| crystal | symmetry | case | functional | result | experiment |
|---|---|---|---|---|---|
| hexagonal diamond elemental silicon | - | -1% uniaxial strain along [0001] | HLE17 | theoretical band gap 1.44 eV | unstrained Si (4-layer polytype, P63/mmc): band gap 1.2 eV (optical transmission) |
| RbSi (rubidium monosilicide) | P3m1 | - | vdW-DF | density of states within about 0.2 eV of the Fermi level 0.391 states/eV per atom | - |